Calculated properties

Experiment gives unstrained CsMnBr3 (CsNiCl3 type, P63/mmc) an ordered moment of 3.5 μB (for Mn, 4.5 K). CsMnBr3 in #194 (-1% (0001) biaxial strain) was studied in hybrid DFT (HSE06) (remark: not the ground state), where its largest atomic spin magnetic moment equals 4.616 μ_B.
ZnCoC4N4Se4 in #82 was studied in DFT-LDA, where its largest atomic spin magnetic moment equals 2.416 μ_B.
Within DFT (PBEsol), YV2O6 in C2/m is found to have a largest atomic spin magnetic moment of 0.495 μ_B.
Within hybrid DFT (HSE06), H4CrO2Cl2 in #12 (moments aligned ↑↑↓) is found to have a largest atomic spin magnetic moment of 3.697 μ_B and an E − E(FM start) of -7.119 meV per Cr atom.
Within rSCAN, BaSc2FeO6 in R-3 is found to have a largest atomic spin magnetic moment of 1.862 μ_B.
MgFeSn in P4/nmm (spins parallel) was studied in TM, where its largest atomic spin magnetic moment equals 2.402 μ_B.
Within DFT (PBEsol), UAuSb2 in #129 (+2% (001) biaxial strain) (remark: doubtful: the result may have an error that comes from the set-up or the analysis) is found to have a largest atomic spin magnetic moment of 2.159 μ_B.
V2MoO6 in #162 was studied in hybrid DFT (HSE06), where its largest atomic spin magnetic moment equals 1.580 μ_B.
Within rev-vdW-DF2, Na2RuBr6 in #148 is found to have a largest atomic spin magnetic moment of 1.348 μ_B.
When unstrained MnSeO4 (α, NiSO4 type, Cmcm) is measured, the ordered moment is 4.76 μB (for Mn, 5 K, neutron diffraction). Within revTPSS, MnSeO4 in #63 (under biaxial strain of -2.25% in the (001) plane, other dimensions fixed) is found to have a largest atomic spin magnetic moment of 4.455 μ_B.
GdOH in #166 (+3% (0001) biaxial strain) was studied in DD-r2SCANH, where its largest atomic spin magnetic moment equals 6.802 μ_B.
Within hybrid DFT (HSE06), CuAgBiF8 in #8 is found to have a largest atomic spin magnetic moment of 0.810 μ_B.
Within HISS, Mn3Cu3Se8 in #166 (120-degree spin ordering) is found to have a largest atomic spin magnetic moment of 3.649 μ_B.
Within hybrid DFT (HSE06), MnSe in #63 (remark: not the ground state) is found to have a largest atomic spin magnetic moment of 4.553 μ_B.
Measurements on MnTe2 (cubic, Pa-3) find an ordered moment of 5 μB (for Mn, 4.2 K). MnTe2 in P-3m1 was studied in hybrid DFT (HSE06), where its largest atomic spin magnetic moment equals 4.001 μ_B.
CsTiSe2 in #15 (-2% (100) biaxial strain) was studied in DFT (r2SCAN), where its largest atomic spin magnetic moment equals 0.877 μ_B, its E_strained − E_unstrained equals 3.721 meV per atom and its average in-plane normal stress (+ tensile, − compressive) equals -0.761 GPa.
Within r2SCAN+rVV10, NaLi2MoF6 in #148 is found to have a largest atomic spin magnetic moment of 2.636 μ_B.
A freestanding sheet of PuBr3 was studied in DFT (PBEsol), where its largest atomic spin magnetic moment equals 4.769 μ_B.
VOBr2 in #71 (alternating spin-up and spin-down (110) planes) was studied in HSE06+D3(BJ), where its largest atomic spin magnetic moment equals 1.032 μ_B.
Within mBEEF, Ba2SrRuSe6 in I4/m is found to have a largest atomic spin magnetic moment of 0.001 μ_B.
Pu2SOF2 in P-4m2 was studied in rev-vdW-DF2+U+SOC, where its largest atomic spin magnetic moment equals 4.727 μ_B and its maximum absolute local orbital moment equals 3.195 μ_B.
Experiment gives FeBr3 (R-3) at ambient pressure an ordered moment of 4.9 μB (single crystal, for Fe, 4.8 K, single-crystal neutron diffraction). FeBr3 in #148 (at a pressure of 1 GPa) was studied in LDA+U, where its largest atomic spin magnetic moment equals 3.870 μ_B.
Rb3MnCl5 in #140 (fixed Cs3MnCl5 cell) was studied in r2SCAN+rVV10, where its largest atomic spin magnetic moment equals 4.398 μ_B.
NpBr4 in #141 (+2.25% (100) biaxial strain) was studied in optB86b-vdW+U+SOC, where its largest atomic spin magnetic moment equals 2.279 μ_B and its maximum absolute local orbital moment equals 0.090 μ_B.
Within AK13, ZrMnO4 in #14 is found to have a largest atomic spin magnetic moment of 2.921 μ_B.
MnGe3SSe3 in #8 was studied in hybrid DFT (HSE06) (remark: not the ground state), where its largest atomic spin magnetic moment equals 4.484 μ_B.
Within hybrid DFT (HSE06), GdAgOSe in #129 (+4.5% (001) biaxial strain) is found to have a largest atomic spin magnetic moment of 6.851 μ_B.
Within WC, RbCaVI2Cl4 in C2 (spins alternating (110) planes) is found to have a largest atomic spin magnetic moment of 1.994 μ_B.
BaMnSb2O8 in #12 (FM configuration) was studied in hybrid DFT (HSE06), where its largest atomic spin magnetic moment equals 2.935 μ_B.
In experiments on TiMnO3 (R3c) at ambient pressure, the ordered moment is 3.9 μB (for Mn, at 2 K, by neutron diffraction). TiMnO3-II (at a pressure of 10 GPa) was studied in LDA+U, where its largest atomic spin magnetic moment equals 4.014 μ_B.
Within MS-B86bl, Rh5Co in #10 (FM configuration) is found to have a largest atomic spin magnetic moment of 1.905 μ_B.
Experiment gives Ba2NiMoO6 (Fm-3m) an ordered moment of 2.04 μB (for Ni, neutron powder diffraction). double perovskite Ba2NiMoO6 in #225 was studied in DFT (PBEsol), where its largest atomic spin magnetic moment equals 1.594 μ_B and its median optical excitation energy equals 4.575 eV.